DFT results

| formula | symmetry | case | measured | method | remark | result |
|---|---|---|---|---|---|---|
| chalcopyrite cadmium germanium diarsenide | - | - | - | PET-OMAD-S (machine-learned potential) | - | volume 25.0 Å³/atom |
| BaSi2 (barium silicide) | P4332, cubic | - | a = 6.715 Å (SrSi2 type); BaSi2 (orthorhombic BaSi2 type, Pnma): density 3.54 g/cm³ | GGA-PBE | - | density 4.149 g/cm³; mean distance to the nearest neighbour 2.777 Å; lattice constant a 6.766 Å; shortest distance from Ba to another atom 3.408 Å |
| NiFeSi2 | P21, monoclinic | +3% uniaxial strain along [100] | - | GGA-PBE | - | longest distance from Si to its first shell of neighbours 2.848 Å; mean transverse strain -0.816 % |
| C (carbon) | - | nanosheet, -0.5% uniaxial strain in its plane, at right angles to a shortest lattice vector | - | LDA | - | work function 4.48 eV |
| NiCo2Si6 | Immm, orthorhombic | at 20 GPa | - | GFN1-xTB (tight binding) | - | volume 12.5 Å³/atom |
| LiCdSn | P63/mmc | - | - | r²SCAN | doubtful: it includes the strain energy of another functional's geometry | formation energy -0.17 eV/atom |
| HgNi2Ge | Fm-3m, cubic | - | - | GGA-PBE | - | calculated band gap 0.00 eV |
| CeBaNCl3 | Ima2, orthorhombic | - | - | GGA-PBE | - | formation energy -2.02 eV/atom |
| InHg | R-3m, rhombohedral | +2.4% biaxial strain in the (0001) plane | - | PET-OMAD-S (machine-learned potential) | without LO-TO splitting | highest zone-center phonon 127 cm-1 |
| wurtzite gallium(III) nitride | - | +1.5% biaxial strain in the (0001) plane, other dimensions held | - | GFN1-xTB (tight binding) | - | energy relative to the unstrained cell 4.193 meV/atom; mean in-plane stress, positive in tension 3.333 GPa |
| BaAl2B2O7 | R32 | -1.5% biaxial strain in the (0001) plane | - | GGA-PBEsol | doubtful | hole mass (harmonic mean over directions) 4.928 m_e |
| W4S3Se5 | P3m1 | +2% biaxial strain in the (0001) plane | - | rev-vdW-DF2 | - | calculated smallest direct gap 0.775 eV |
| TaHf2Se6 | P-3m1, trigonal | on the lattice of Hf2VSe6 | - | rev-vdW-DF2 | - | mean distance to the nearest neighbour 2.641 Å; mean distance from the Ta site to its 6 nearest neighbours 2.628 Å |
| GeSn3O8 | P3 | - | - | GGA-PBEsol | - | formation energy -1.40 eV/atom |
| NaCl-type silver monofluoride | - | - | volume 14.89 Å³/atom (diffraction) | SevenNet-l3i5 (machine-learned potential) | - | volume 15.9 Å³/atom |
| MoWS3Se | R3m, rhombohedral | -3% biaxial strain in the (0001) plane | - | rev-vdW-DF2 | - | electron effective mass 0.50 m_e |